Relaxed structures from a DFT study of interstitial Ni in MoTe2 (P63/mmc)

They can include metastable forms and reference structures, such as a clean host or a free molecule. Learned potentials proposed many of the starting structures, and made any amorphous part.

A periodic cell (18 Mo, 1 Ni and 36 Te atoms, charge +2), relaxed in HSE06:
55
Lattice="10.6266 0 0 5.3133 9.2029 0 0 0 14.1809" pbc="T T T"
Ni 3.538 2.044 0.631
Te 1.688 0.977 1.728
Te 5.399 0.982 1.725
Te 8.857 1.026 1.73
Te 7.091 4.096 1.723
Te 10.626 4.098 1.723
Te 3.547 4.186 1.727
Te 5.315 7.161 1.728
Te 8.859 7.156 1.722
Te 12.403 7.163 1.723
Mo 3.536 2.039 3.418
Mo 7.095 2.055 3.486
Mo 10.605 2.054 3.488
Mo 5.327 5.116 3.486
Mo 8.853 5.11 3.481
Mo 12.378 5.118 3.486
Mo 7.082 8.156 3.488
Mo 10.622 8.159 3.486
Mo 14.165 8.177 3.494
Te 1.787 1.031 5.235
Te 5.297 1.03 5.232
Te 3.541 4.072 5.232
Te 8.854 1.023 5.275
Te 7.092 4.095 5.271
Te 10.622 4.096 5.271
Te 5.313 7.156 5.276
Te 8.858 7.152 5.27
Te 12.398 7.158 5.276
Te 3.542 2.044 8.948
Te 7.088 2.047 8.912
Te 10.622 2.045 8.911
Te 5.318 5.114 8.911
Te 8.856 5.112 8.943
Te 12.393 5.116 8.91
Te 7.083 8.174 8.911
Te 10.628 8.173 8.91
Te 14.169 8.179 8.936
Mo 1.741 1.006 10.696
Mo 5.351 1.003 10.696
Mo 8.859 1.044 10.699
Mo 3.545 4.134 10.695
Mo 7.071 4.084 10.704
Mo 10.65 4.082 10.702
Mo 5.332 7.15 10.698
Mo 8.859 7.183 10.703
Mo 12.386 7.151 10.697
Te 3.541 2.043 12.376
Te 8.855 5.111 12.445
Te 14.167 8.177 12.445
Te 7.086 2.036 12.468
Te 10.62 2.036 12.467
Te 5.307 5.117 12.469
Te 12.397 5.119 12.469
Te 7.073 8.177 12.467
Te 10.632 8.174 12.469

A periodic cell (18 Mo, 1 Ni and 36 Te atoms, charge +2), relaxed in HSE06:
55
Lattice="10.6266 0 0 5.3133 9.2029 0 0 0 14.1809" pbc="T T T"
Ni 3.538 2.042 0.591
Te 8.857 1.026 1.742
Te 7.093 4.095 1.735
Te 10.625 4.096 1.733
Te 5.317 7.157 1.741
Te 8.859 7.154 1.733
Te 12.401 7.16 1.734
Te 1.675 0.967 1.759
Te 5.41 0.971 1.756
Te 3.546 4.2 1.755
Mo 3.535 2.04 3.455
Mo 7.1 2.058 3.51
Mo 10.601 2.059 3.511
Mo 5.333 5.119 3.509
Mo 8.855 5.112 3.497
Mo 12.372 5.124 3.507
Mo 7.083 8.15 3.511
Mo 10.624 8.152 3.507
Mo 14.164 8.175 3.508
Te 1.78 1.029 5.257
Te 5.302 1.029 5.254
Te 8.853 1.022 5.293
Te 3.541 4.081 5.253
Te 7.096 4.099 5.29
Te 10.62 4.099 5.29
Te 5.31 7.158 5.294
Te 8.858 7.151 5.29
Te 12.399 7.16 5.295
Te 3.543 2.044 8.925
Te 7.095 2.049 8.893
Te 10.615 2.046 8.892
Te 5.323 5.119 8.892
Te 8.856 5.113 8.932
Te 12.387 5.12 8.89
Te 7.08 8.168 8.892
Te 10.629 8.166 8.891
Te 14.167 8.177 8.926
Mo 1.73 0.999 10.666
Mo 5.363 0.996 10.668
Mo 8.859 1.043 10.686
Mo 3.544 4.148 10.667
Mo 7.071 4.083 10.688
Mo 10.651 4.081 10.688
Mo 12.382 7.149 10.684
Mo 5.333 7.15 10.686
Mo 8.859 7.185 10.688
Te 3.542 2.044 12.315
Te 8.855 5.111 12.432
Te 14.166 8.177 12.433
Te 7.085 2.037 12.453
Te 10.623 2.036 12.453
Te 5.309 5.116 12.454
Te 12.397 5.117 12.456
Te 7.075 8.179 12.453
Te 10.632 8.176 12.456

A periodic cell (18 Mo, 1 Ni and 36 Te atoms, charge +1, net moment 1 μB), relaxed in HSE06 with forces of up to 0.15 eV/Å left:
55
Lattice="10.6266 0 0 5.3133 9.2029 0 0 0 14.1809" pbc="T T T"
Ni 3.537 2.042 0.59
Te 1.673 0.967 1.797
Te 5.41 0.971 1.794
Te 8.856 1.027 1.782
Te 7.092 4.096 1.775
Te 10.622 4.097 1.773
Te 3.545 4.202 1.793
Te 5.315 7.158 1.78
Te 8.857 7.153 1.772
Te 12.4 7.16 1.774
Mo 3.536 2.04 3.491
Mo 8.855 5.112 3.547
Mo 7.101 2.058 3.558
Mo 10.602 2.059 3.559
Mo 5.333 5.119 3.558
Mo 12.373 5.123 3.555
Mo 7.084 8.151 3.558
Mo 10.624 8.152 3.554
Mo 14.164 8.176 3.557
Te 1.784 1.03 5.297
Te 5.301 1.03 5.295
Te 8.855 1.022 5.337
Te 3.542 4.076 5.294
Te 7.096 4.098 5.334
Te 10.622 4.098 5.335
Te 5.312 7.157 5.337
Te 8.86 7.151 5.334
Te 12.399 7.159 5.338
Te 5.319 5.117 8.85
Te 12.389 5.118 8.849
Te 10.628 8.169 8.849
Te 3.542 2.044 8.887
Te 7.091 2.047 8.85
Te 10.617 2.046 8.85
Te 8.855 5.112 8.883
Te 7.08 8.17 8.85
Te 14.167 8.178 8.879
Mo 1.733 1 10.623
Mo 5.36 0.997 10.625
Mo 8.858 1.042 10.636
Mo 3.543 4.144 10.625
Mo 7.072 4.084 10.636
Mo 10.648 4.082 10.637
Mo 5.331 7.15 10.636
Mo 8.859 7.182 10.637
Mo 12.384 7.15 10.635
Te 3.542 2.043 12.289
Te 7.089 2.041 12.414
Te 10.621 2.039 12.413
Te 5.314 5.117 12.414
Te 8.856 5.111 12.393
Te 12.395 5.119 12.417
Te 7.077 8.176 12.413
Te 10.632 8.173 12.417
Te 14.167 8.178 12.394

A periodic cell (18 Mo, 1 Ni and 36 Te atoms), relaxed in HSE06 with forces of up to 0.15 eV/Å left:
55
Lattice="10.6266 0 0 5.3133 9.2029 0 0 0 14.1809" pbc="T T T"
Ni 3.52 2.034 0.658
Te 1.647 0.954 1.733
Te 5.426 0.974 1.732
Te 3.555 4.213 1.725
Te 8.854 1.032 1.783
Te 7.097 4.098 1.774
Te 10.622 4.095 1.774
Te 5.318 7.154 1.784
Te 8.856 7.153 1.772
Te 12.398 7.159 1.78
Mo 3.533 2.041 3.438
Mo 12.38 5.113 3.548
Mo 10.617 8.159 3.55
Mo 14.164 8.178 3.549
Mo 7.097 2.066 3.558
Mo 10.605 2.061 3.56
Mo 5.336 5.108 3.556
Mo 8.856 5.115 3.55
Mo 7.089 8.152 3.558
Te 1.807 1.043 5.272
Te 5.275 1.044 5.266
Te 8.853 1.022 5.331
Te 3.542 4.048 5.269
Te 7.095 4.098 5.335
Te 10.629 4.097 5.33
Te 5.311 7.155 5.328
Te 8.86 7.158 5.332
Te 12.398 7.157 5.326
Te 3.542 2.044 8.896
Te 7.082 2.043 8.865
Te 10.625 2.043 8.863
Te 5.311 5.111 8.864
Te 8.856 5.113 8.871
Te 12.399 5.113 8.863
Te 7.082 8.178 8.862
Te 10.627 8.18 8.864
Te 14.169 8.179 8.87
Mo 1.756 1.013 10.644
Mo 5.333 1.012 10.649
Mo 8.859 1.03 10.64
Mo 3.544 4.114 10.649
Mo 7.085 4.09 10.637
Mo 10.636 4.089 10.638
Mo 5.321 7.157 10.639
Mo 8.859 7.168 10.639
Mo 12.396 7.158 10.637
Te 3.538 2.043 12.393
Te 7.088 2.045 12.415
Te 10.623 2.043 12.415
Te 5.318 5.115 12.415
Te 8.857 5.112 12.407
Te 12.392 5.119 12.417
Te 7.082 8.174 12.416
Te 10.63 8.17 12.417
Te 14.168 8.178 12.407

A periodic cell (18 Mo, 1 Ni and 36 Te atoms, charge -1, net moment 1 μB), relaxed in HSE06:
55
Lattice="10.6266 0 0 5.3133 9.2029 0 0 0 14.1809" pbc="T T T"
Te 1.863 1.071 1.747
Te 8.769 1.055 1.749
Te 10.639 4.182 1.692
Te 5.301 7.068 1.747
Te 8.945 7.121 1.695
Te 12.311 7.11 1.708
Te 5.321 1.024 1.807
Te 3.539 4.102 1.808
Te 7.136 4.122 1.821
Ni 0.014 0.008 2.936
Mo 10.594 2.309 3.537
Mo 7.296 8.012 3.536
Mo 13.942 8.043 3.539
Mo 3.568 2.063 3.565
Mo 7.065 2.067 3.569
Mo 5.317 5.08 3.57
Mo 12.338 5.129 3.561
Mo 8.965 5.169 3.563
Mo 10.615 8.13 3.56
Te 1.73 0.996 5.214
Te 8.873 1.004 5.244
Te 5.307 7.178 5.246
Te 5.319 1.024 5.33
Te 3.538 4.098 5.33
Te 7.133 4.12 5.317
Te 10.641 4.148 5.425
Te 8.918 7.139 5.42
Te 12.335 7.124 5.41
Te 3.539 2.042 8.847
Te 7.084 2.044 8.845
Te 5.312 5.113 8.844
Te 10.625 2.042 8.851
Te 8.853 5.112 8.859
Te 12.398 5.113 8.853
Te 7.082 8.181 8.851
Te 10.625 8.181 8.854
Te 14.169 8.182 8.857
Mo 1.772 1.025 10.626
Mo 5.318 1.028 10.62
Mo 8.855 1.032 10.627
Mo 3.548 4.094 10.62
Mo 7.08 4.089 10.62
Mo 10.633 4.09 10.624
Mo 5.32 7.156 10.625
Mo 8.857 7.166 10.626
Mo 12.399 7.16 10.625
Te 3.544 2.047 12.393
Te 7.079 2.047 12.398
Te 10.625 2.045 12.399
Te 5.312 5.107 12.396
Te 8.85 5.109 12.389
Te 12.401 5.11 12.393
Te 7.082 8.18 12.4
Te 10.627 8.183 12.394
Te 14.169 8.179 12.394

A periodic cell (18 Mo, 1 Ni and 36 Te atoms, charge -2), relaxed in HSE06:
55
Lattice="10.6266 0 0 5.3133 9.2029 0 0 0 14.1809" pbc="T T T"
Te 1.861 1.071 1.746
Te 10.639 4.182 1.682
Te 8.946 7.121 1.687
Te 12.308 7.107 1.694
Te 5.324 1.019 1.817
Te 8.771 1.051 1.757
Te 3.54 4.104 1.816
Te 7.145 4.128 1.824
Te 5.293 7.074 1.756
Ni 0.02 0.014 2.928
Mo 10.576 2.328 3.541
Mo 7.302 7.99 3.538
Mo 13.924 8.033 3.534
Mo 3.562 2.058 3.565
Mo 7.073 2.066 3.568
Mo 5.321 5.091 3.568
Mo 12.327 5.137 3.558
Mo 8.989 5.181 3.562
Mo 10.618 8.111 3.56
Te 1.717 0.992 5.206
Te 8.87 0.997 5.238
Te 5.301 7.179 5.239
Te 5.322 1.019 5.321
Te 3.538 4.102 5.32
Te 7.143 4.125 5.309
Te 10.647 4.152 5.431
Te 8.921 7.14 5.425
Te 12.335 7.123 5.413
Te 3.541 2.041 8.843
Te 7.079 2.045 8.839
Te 5.311 5.107 8.838
Te 7.086 8.184 8.847
Te 10.625 2.045 8.852
Te 8.85 5.112 8.861
Te 12.399 5.114 8.852
Te 10.624 8.18 8.852
Te 14.173 8.184 8.864
Mo 1.776 1.026 10.627
Mo 5.319 1.027 10.621
Mo 8.85 1.044 10.629
Mo 3.55 4.091 10.62
Mo 7.07 4.082 10.621
Mo 10.634 4.09 10.626
Mo 5.331 7.147 10.625
Mo 8.854 7.169 10.627
Mo 12.396 7.16 10.627
Te 3.545 2.046 12.399
Te 7.073 2.049 12.407
Te 10.628 2.047 12.403
Te 5.311 5.102 12.403
Te 8.849 5.109 12.393
Te 12.401 5.11 12.398
Te 7.085 8.182 12.403
Te 10.626 8.181 12.4
Te 14.174 8.18 12.391

A periodic cell (18 Mo, 1 Ni and 36 Te atoms, charge +1, net moment 1 μB), relaxed in DD-RSH-CAM with forces of up to 0.12 eV/Å left:
55
Lattice="10.6266 0 0 5.3133 9.2029 0 0 0 14.1809" pbc="T T T"
Ni 3.533 2.038 0.544
Te 1.66 0.96 1.839
Te 5.421 0.967 1.835
Te 8.855 1.029 1.818
Te 7.095 4.098 1.812
Te 10.623 4.097 1.81
Te 3.546 4.212 1.835
Te 5.317 7.156 1.817
Te 8.858 7.154 1.81
Te 12.399 7.16 1.809
Mo 3.535 2.04 3.535
Mo 7.103 2.062 3.602
Mo 10.598 2.061 3.603
Mo 5.337 5.12 3.601
Mo 8.857 5.113 3.587
Mo 12.371 5.127 3.598
Mo 7.083 8.146 3.603
Mo 10.626 8.148 3.598
Mo 14.163 8.175 3.594
Te 1.783 1.03 5.341
Te 5.301 1.03 5.337
Te 3.542 4.076 5.337
Te 8.853 1.02 5.381
Te 7.1 4.1 5.38
Te 10.621 4.1 5.38
Te 8.86 7.15 5.38
Te 5.309 7.157 5.382
Te 12.402 7.16 5.383
Te 3.543 2.045 8.843
Te 7.098 2.05 8.804
Te 10.611 2.046 8.805
Te 5.325 5.121 8.804
Te 12.384 5.122 8.802
Te 7.078 8.165 8.804
Te 10.629 8.163 8.802
Te 14.165 8.177 8.85
Te 8.857 5.113 8.854
Mo 1.72 0.993 10.575
Mo 5.373 0.989 10.576
Mo 8.858 1.049 10.601
Mo 7.067 4.08 10.6
Mo 10.655 4.078 10.6
Mo 3.543 4.161 10.576
Mo 5.337 7.146 10.6
Mo 12.376 7.145 10.599
Mo 8.859 7.191 10.6
Te 3.543 2.045 12.211
Te 7.085 2.039 12.382
Te 10.625 2.036 12.381
Te 5.311 5.114 12.383
Te 8.856 5.112 12.356
Te 12.397 5.116 12.386
Te 7.077 8.181 12.382
Te 10.631 8.176 12.386
Te 14.165 8.176 12.357

A periodic cell (18 Mo, 1 Ni and 36 Te atoms), relaxed in DD-RSH-CAM with forces of up to 0.15 eV/Å left:
55
Lattice="10.6266 0 0 5.3133 9.2029 0 0 0 14.1809" pbc="T T T"
Ni 3.52 2.034 0.658
Te 1.647 0.954 1.73
Te 5.427 0.974 1.728
Te 3.555 4.213 1.722
Te 8.854 1.032 1.78
Te 7.097 4.098 1.77
Te 10.622 4.096 1.77
Te 5.318 7.154 1.78
Te 8.857 7.153 1.768
Te 12.398 7.159 1.776
Mo 3.533 2.041 3.438
Mo 12.38 5.113 3.548
Mo 10.617 8.159 3.55
Mo 14.164 8.178 3.549
Mo 7.097 2.066 3.558
Mo 10.605 2.061 3.56
Mo 5.336 5.108 3.556
Mo 8.856 5.115 3.55
Mo 7.089 8.152 3.558
Te 1.807 1.044 5.276
Te 5.276 1.045 5.27
Te 8.854 1.022 5.335
Te 3.543 4.048 5.273
Te 7.095 4.098 5.339
Te 10.629 4.098 5.334
Te 5.311 7.155 5.332
Te 8.861 7.159 5.336
Te 12.398 7.157 5.33
Te 3.542 2.044 8.892
Te 7.082 2.042 8.861
Te 10.625 2.043 8.859
Te 5.311 5.111 8.86
Te 8.856 5.112 8.867
Te 12.398 5.113 8.859
Te 7.082 8.177 8.858
Te 10.627 8.18 8.86
Te 14.169 8.179 8.866
Mo 1.756 1.013 10.644
Mo 5.333 1.012 10.649
Mo 8.859 1.03 10.641
Mo 3.544 4.115 10.649
Mo 7.085 4.09 10.637
Mo 10.636 4.089 10.638
Mo 5.321 7.157 10.639
Mo 8.859 7.168 10.639
Mo 12.396 7.158 10.637
Te 3.538 2.042 12.397
Te 7.088 2.045 12.419
Te 10.623 2.043 12.419
Te 5.318 5.115 12.419
Te 8.857 5.111 12.411
Te 12.392 5.119 12.421
Te 7.081 8.174 12.42
Te 10.63 8.17 12.421
Te 14.168 8.178 12.411

A periodic cell (18 Mo, 1 Ni and 36 Te atoms, charge -1, net moment 1 μB), relaxed in DD-RSH-CAM with forces of up to 0.27 eV/Å left:
55
Lattice="10.6266 0 0 5.3133 9.2029 0 0 0 14.1809" pbc="T T T"
Te 1.886 1.079 1.74
Te 8.736 1.073 1.744
Te 10.641 4.188 1.656
Te 5.307 7.031 1.744
Te 8.964 7.114 1.667
Te 12.302 7.111 1.674
Te 5.318 1.034 1.804
Te 3.526 4.106 1.808
Te 7.14 4.126 1.815
Ni 0.007 0.004 3.003
Mo 10.604 2.369 3.539
Mo 7.353 7.976 3.538
Mo 13.895 7.995 3.544
Mo 3.57 2.068 3.568
Mo 7.057 2.078 3.571
Mo 5.316 5.062 3.573
Mo 12.309 5.144 3.558
Mo 8.985 5.169 3.558
Mo 10.618 8.135 3.557
Te 1.731 0.993 5.203
Te 8.878 1.001 5.222
Te 5.313 7.171 5.241
Te 5.317 1.03 5.338
Te 3.521 4.105 5.335
Te 7.143 4.125 5.327
Te 10.639 4.155 5.449
Te 8.937 7.13 5.436
Te 12.32 7.121 5.436
Te 3.538 2.042 8.84
Te 7.085 2.043 8.838
Te 10.625 2.04 8.847
Te 5.312 5.114 8.838
Te 12.399 5.112 8.85
Te 7.081 8.181 8.847
Te 8.852 5.112 8.854
Te 10.626 8.182 8.851
Te 14.169 8.182 8.85
Mo 1.774 1.026 10.626
Mo 5.317 1.03 10.619
Mo 8.855 1.03 10.627
Mo 3.549 4.092 10.619
Mo 7.08 4.089 10.62
Mo 10.632 4.089 10.624
Mo 5.318 7.157 10.625
Mo 8.857 7.165 10.626
Mo 12.401 7.162 10.625
Te 3.544 2.047 12.399
Te 7.078 2.047 12.402
Te 10.625 2.043 12.405
Te 5.312 5.108 12.401
Te 8.85 5.109 12.393
Te 12.402 5.11 12.395
Te 7.082 8.18 12.403
Te 10.627 8.185 12.397
Te 14.169 8.179 12.401

A periodic cell (18 Mo, 1 Ni and 36 Te atoms, charge -2), relaxed in DD-RSH-CAM with forces of up to 0.14 eV/Å left:
55
Lattice="10.6266 0 0 5.3133 9.2029 0 0 0 14.1809" pbc="T T T"
Te 1.861 1.073 1.745
Te 10.638 4.184 1.679
Te 8.948 7.12 1.684
Te 12.308 7.106 1.684
Te 5.323 1.015 1.812
Te 8.771 1.061 1.754
Te 3.536 4.104 1.812
Te 7.144 4.129 1.82
Te 5.3 7.068 1.754
Ni 0.016 0.012 2.924
Mo 10.581 2.331 3.542
Mo 7.308 7.994 3.539
Mo 13.919 8.031 3.531
Mo 3.564 2.058 3.565
Mo 7.069 2.065 3.567
Mo 5.319 5.088 3.568
Mo 12.327 5.14 3.559
Mo 8.981 5.177 3.564
Mo 10.622 8.108 3.562
Te 1.72 0.994 5.21
Te 8.873 0.997 5.236
Te 5.302 7.182 5.236
Te 5.321 1.016 5.327
Te 3.535 4.101 5.326
Te 7.141 4.123 5.313
Te 10.648 4.155 5.435
Te 8.922 7.14 5.431
Te 12.34 7.126 5.423
Te 3.54 2.04 8.838
Te 7.077 2.045 8.835
Te 10.625 2.045 8.849
Te 5.311 5.106 8.834
Te 12.399 5.114 8.848
Te 7.086 8.184 8.843
Te 10.624 8.18 8.848
Te 8.85 5.112 8.857
Te 14.174 8.185 8.863
Mo 1.776 1.027 10.627
Mo 5.318 1.028 10.621
Mo 8.848 1.047 10.63
Mo 3.55 4.089 10.62
Mo 7.069 4.082 10.622
Mo 10.634 4.09 10.626
Mo 5.334 7.145 10.625
Mo 8.854 7.17 10.627
Mo 12.397 7.161 10.627
Te 3.544 2.045 12.403
Te 7.072 2.049 12.412
Te 10.629 2.048 12.407
Te 5.31 5.101 12.407
Te 8.849 5.109 12.398
Te 12.401 5.11 12.402
Te 7.085 8.183 12.407
Te 10.625 8.181 12.404
Te 14.175 8.181 12.393

A periodic cell (18 Mo, 1 Ni and 36 Te atoms, charge -2, net moment 2 μB), relaxed in DD-RSH-CAM with forces of up to 0.33 eV/Å left:
55
Lattice="10.6266 0 0 5.3133 9.2029 0 0 0 14.1809" pbc="T T T"
Te 10.637 4.201 1.657
Te 8.958 7.112 1.657
Te 12.313 7.11 1.659
Te 5.316 1.004 1.812
Te 1.868 1.082 1.758
Te 8.753 1.089 1.751
Te 3.522 4.105 1.816
Te 7.135 4.12 1.824
Te 5.318 7.032 1.751
Ni 5.313 9.202 3.005
Mo 10.613 2.394 3.541
Mo 7.378 7.987 3.538
Mo 13.87 8 3.545
Mo 3.57 2.061 3.569
Mo 7.05 2.068 3.571
Mo 5.316 5.068 3.574
Mo 8.98 5.181 3.56
Mo 12.301 5.164 3.559
Mo 10.625 8.076 3.557
Te 1.73 0.996 5.203
Te 8.891 1.004 5.21
Te 5.316 7.192 5.213
Te 5.316 0.999 5.327
Te 3.516 4.107 5.328
Te 7.137 4.12 5.321
Te 10.637 4.174 5.447
Te 8.932 7.127 5.446
Te 12.329 7.12 5.448
Te 3.539 2.042 8.839
Te 7.086 2.043 8.835
Te 10.625 2.041 8.846
Te 5.312 5.113 8.834
Te 12.399 5.113 8.847
Te 7.08 8.181 8.844
Te 14.17 8.182 8.849
Te 8.852 5.112 8.853
Te 10.627 8.182 8.852
Mo 1.773 1.025 10.627
Mo 5.319 1.03 10.62
Mo 8.855 1.032 10.628
Mo 3.549 4.093 10.619
Mo 7.079 4.088 10.619
Mo 10.633 4.089 10.625
Mo 5.319 7.156 10.625
Mo 8.855 7.166 10.626
Mo 12.402 7.16 10.626
Te 3.544 2.047 12.4
Te 7.079 2.048 12.406
Te 10.625 2.044 12.407
Te 5.312 5.108 12.404
Te 8.849 5.109 12.394
Te 12.402 5.109 12.398
Te 7.081 8.18 12.406
Te 10.627 8.184 12.4
Te 14.17 8.181 12.402

A periodic cell (18 Mo, 1 Ni and 36 Te atoms, charge +2, net moment 2 μB), relaxed in DD-RSH-CAM:
55
Lattice="10.6266 0 0 5.3133 9.2029 0 0 0 14.1809" pbc="T T T"
Te 1.758 1.02 1.844
Te 5.314 1.027 1.769
Te 8.87 1.024 1.837
Te 3.542 4.096 1.768
Te 7.089 4.097 1.768
Te 10.628 4.095 1.786
Te 5.317 7.176 1.839
Te 8.856 7.164 1.785
Te 12.405 7.167 1.784
Mo 3.557 2.056 3.547
Mo 7.064 2.053 3.548
Mo 5.308 5.095 3.548
Mo 10.622 2.066 3.595
Mo 8.849 5.112 3.558
Mo 12.402 5.113 3.556
Mo 7.099 8.17 3.595
Mo 10.626 8.188 3.556
Mo 14.152 8.175 3.592
Te 1.791 1.038 5.349
Te 5.314 1.034 5.334
Te 3.549 4.091 5.334
Te 7.08 4.091 5.333
Te 10.63 4.114 5.348
Te 8.875 7.154 5.349
Te 12.386 7.156 5.348
Te 8.838 1.038 5.352
Te 5.314 7.141 5.351
Te 3.553 2.047 8.826
Te 7.064 2.048 8.825
Te 10.626 2.061 8.823
Te 5.309 5.089 8.826
Te 8.86 5.112 8.842
Te 12.39 5.111 8.84
Te 7.101 8.165 8.822
Te 10.625 8.169 8.84
Te 14.148 8.165 8.826
Mo 1.787 1.028 10.582
Mo 5.313 1.015 10.619
Mo 8.841 1.034 10.579
Mo 3.537 4.09 10.618
Mo 7.09 4.091 10.616
Mo 10.632 4.108 10.626
Mo 5.318 7.137 10.579
Mo 12.382 7.147 10.627
Mo 8.875 7.151 10.626
Te 10.622 2.027 12.336
Te 7.07 8.179 12.338
Te 14.181 8.183 12.33
Te 3.534 2.036 12.39
Te 7.084 2.039 12.389
Te 5.311 5.108 12.389
Te 8.851 5.106 12.406
Te 12.397 5.107 12.406
Te 10.625 8.176 12.405
Ni -0.002 -0.001 14.178

A periodic cell (18 Mo and 36 Te atoms), relaxed in DD-RSH-CAM:
54
Lattice="10.6266 0 0 5.3133 9.2029 0 0 0 14.1809" pbc="T T T"
Te 1.771 1.024 1.799
Te 5.314 1.024 1.799
Te 8.856 1.025 1.798
Te 3.543 4.092 1.799
Te 7.087 4.093 1.797
Te 10.627 4.093 1.797
Te 5.314 7.159 1.798
Te 8.857 7.158 1.797
Te 12.398 7.159 1.797
Mo 3.539 2.042 3.575
Mo 7.081 2.043 3.574
Mo 10.623 2.043 3.574
Mo 5.311 5.109 3.574
Mo 8.853 5.111 3.575
Mo 12.394 5.11 3.574
Mo 7.082 8.176 3.574
Mo 10.624 8.177 3.574
Mo 14.165 8.177 3.574
Te 1.772 1.023 5.349
Te 5.314 1.023 5.349
Te 8.856 1.024 5.348
Te 3.543 4.091 5.349
Te 7.086 4.092 5.35
Te 5.315 7.158 5.349
Te 12.398 7.158 5.349
Te 10.628 4.092 5.35
Te 8.857 7.158 5.35
Te 7.081 2.044 8.841
Te 10.627 2.042 8.841
Te 5.312 5.109 8.841
Te 12.397 5.111 8.841
Te 7.083 8.181 8.841
Te 10.626 8.179 8.841
Te 3.541 2.043 8.864
Te 8.855 5.112 8.865
Te 14.168 8.179 8.864
Mo 1.76 1.016 10.625
Mo 5.331 1.016 10.625
Mo 8.858 1.046 10.623
Mo 3.545 4.109 10.625
Mo 7.072 4.083 10.624
Mo 10.647 4.081 10.624
Mo 5.333 7.149 10.623
Mo 8.858 7.181 10.624
Mo 12.384 7.15 10.624
Te 3.541 2.043 12.386
Te 7.082 2.044 12.408
Te 10.627 2.042 12.408
Te 5.313 5.109 12.408
Te 8.855 5.111 12.383
Te 12.396 5.111 12.408
Te 7.083 8.179 12.408
Te 10.626 8.178 12.408
Te 14.168 8.178 12.383

A periodic cell (18 Mo, 1 Ni and 36 Te atoms, charge +2, net moment 2 μB), relaxed in HSE06:
55
Lattice="10.6266 0 0 5.3133 9.2029 0 0 0 14.1809" pbc="T T T"
Te 1.741 1.009 1.83
Te 5.314 1.025 1.776
Te 8.889 1.011 1.822
Te 3.54 4.097 1.775
Te 7.091 4.098 1.772
Te 10.628 4.094 1.793
Te 5.316 7.2 1.824
Te 8.855 7.165 1.793
Te 12.404 7.167 1.793
Mo 3.549 2.052 3.54
Mo 7.073 2.051 3.54
Mo 5.31 5.102 3.539
Mo 10.621 2.063 3.591
Mo 8.851 5.113 3.559
Mo 12.4 5.113 3.559
Mo 7.095 8.169 3.592
Mo 10.625 8.186 3.559
Mo 14.154 8.175 3.591
Te 1.789 1.036 5.341
Te 5.315 1.038 5.323
Te 8.838 1.036 5.344
Te 3.552 4.09 5.323
Te 7.077 4.09 5.323
Te 10.629 4.112 5.345
Te 5.313 7.141 5.344
Te 8.873 7.155 5.346
Te 12.386 7.156 5.346
Te 3.553 2.047 8.829
Te 7.066 2.048 8.828
Te 10.627 2.062 8.83
Te 5.31 5.091 8.829
Te 7.101 8.166 8.83
Te 14.15 8.166 8.833
Te 8.862 5.113 8.852
Te 12.387 5.113 8.851
Te 10.624 8.165 8.851
Mo 1.785 1.028 10.584
Mo 5.314 1.016 10.615
Mo 8.844 1.034 10.582
Mo 3.539 4.09 10.615
Mo 7.088 4.09 10.615
Mo 10.629 4.101 10.635
Mo 5.319 7.139 10.583
Mo 8.867 7.152 10.635
Mo 12.39 7.151 10.634
Te 14.199 8.194 12.343
Te 3.535 2.036 12.381
Te 7.084 2.038 12.382
Te 10.623 2.003 12.351
Te 5.311 5.109 12.381
Te 8.848 5.104 12.402
Te 12.399 5.106 12.399
Te 7.05 8.192 12.352
Te 10.625 8.178 12.398
Ni -0.001 -0.001 14.178

A periodic cell (18 Mo, 1 Ni and 36 Te atoms, charge +2), relaxed in DD-RSH-CAM with forces of up to 0.17 eV/Å left:
55
Lattice="10.6266 0 0 5.3133 9.2029 0 0 0 14.1809" pbc="T T T"
Ni 3.538 2.044 0.622
Te 1.675 0.97 1.734
Te 5.411 0.976 1.729
Te 8.857 1.026 1.723
Te 7.094 4.098 1.715
Te 10.622 4.098 1.714
Te 3.548 4.2 1.732
Te 5.315 7.161 1.722
Te 8.858 7.153 1.712
Te 12.402 7.163 1.714
Mo 3.535 2.038 3.415
Mo 7.099 2.058 3.489
Mo 10.602 2.057 3.493
Mo 5.332 5.118 3.489
Mo 8.855 5.111 3.482
Mo 12.373 5.121 3.488
Mo 7.083 8.152 3.492
Mo 10.621 8.154 3.487
Mo 14.165 8.177 3.497
Te 1.785 1.03 5.241
Te 5.3 1.029 5.236
Te 3.541 4.074 5.236
Te 8.854 1.022 5.284
Te 7.094 4.096 5.28
Te 10.621 4.097 5.281
Te 5.313 7.156 5.285
Te 8.859 7.15 5.28
Te 12.399 7.158 5.284
Te 3.542 2.044 8.94
Te 7.09 2.049 8.905
Te 10.619 2.047 8.904
Te 5.32 5.115 8.904
Te 8.856 5.112 8.939
Te 12.39 5.118 8.903
Te 7.082 8.171 8.904
Te 10.628 8.17 8.903
Te 14.168 8.178 8.93
Mo 1.734 1.002 10.69
Mo 5.358 0.999 10.689
Mo 8.858 1.042 10.699
Mo 3.544 4.141 10.689
Mo 7.071 4.084 10.704
Mo 10.649 4.082 10.702
Mo 5.331 7.15 10.699
Mo 8.859 7.183 10.702
Mo 12.387 7.151 10.699
Te 3.542 2.043 12.353
Te 7.087 2.035 12.473
Te 10.619 2.035 12.473
Te 5.308 5.118 12.475
Te 8.855 5.111 12.453
Te 12.397 5.119 12.477
Te 7.073 8.176 12.473
Te 10.633 8.173 12.477
Te 14.167 8.177 12.453
